Simulation summary

[r²SCAN, quasi-harmonic to first order] HfSiO4 [I41/amd]: thermal expansion coefficient along the c axis at room temperature calculated with r2SCAN = 4.3 ppm/K [expt.: linear thermal expansion coefficient 5.1 10⁻⁶/K (along c, 293 to 1293 K)]
[r²SCAN, quasi-harmonic to first order] Ti2GaN [P63/mmc]: thermal expansion coefficient along the c axis at room temperature calculated with r2SCAN = 6.5 ppm/K